NiCoFe2 (Pmmm, No. 47), +0.5% strain applied along the [010] axis by GGA-PBEsol → V/N 11 Å3/atom
boron nitride (Fmm2, No. 42), +1.2% (010) biaxial strain by rev-vdW-DF2 → V/N 9 Å3/atom; vs experimental value: unstrained BN (F-43m): volume 5.91 Å³/atom (diffraction)